First-principles data

According to GGA-PBE, Mg3CdZn2Te6 in P3m1 has a bulk modulus of 37 GPa.

According to AM05, B2 CoFe in Pm-3m has a bulk modulus of 217 GPa. Experimentally, it has a bulk modulus of 188 GPa (300 K).